{"formula": "Ir3PdAl4", "sg": "No. 123", "xc": "r²SCAN", "states at the Fermi level [per eV per atom]": 0.27}
{"formula": "Pt4GaAl", "sg": "Cmcm", "xc": "r²SCAN", "mean Bader charge (Pt) [e]": -0.78, "mean Bader charge (Ga) [e]": 0.94, "mean Bader charge (Al) [e]": 2.18}
{"formula": "K5AmTaP4", "sg": "No. 9", "xc": "r2SCAN+rVV10", "energy above hull [meV/atom]": 28, "cohesive energy [eV/atom]": 3.43, "density [g/cm³]": 3.76, "formation energy with spin-orbit coupling [eV/atom]": -0.711}
{"formula": "MoMnCo", "sg": "Imma", "xc": "r²SCAN", "resistivity times mean free path along worst axis [×10⁻¹⁶ Ω m²]": 14.6}
{"formula": "Ce", "sg": "Cmcm", "xc": "r²SCAN", "magnetic moment [μB/atom]": 0.14}
{"formula": "Sc6Ni5Al", "sg": "No. 65", "xc": "r²SCAN", "volume [Å³/atom]": 16.2}
{"formula": "MnSeO4 (manganese(II) selenate)", "sg": "No. 31", "xc": "r2SCAN+U", "volume [Å³/atom]": 12.7, "measured": "MnSeO4 (Pnma): volume = 13.39 Å³/atom (diffraction)"}
{"formula": "YPd4Sn", "sg": "No. 55", "xc": "r²SCAN", "calculated band gap with spin-orbit coupling [eV]": 0.00}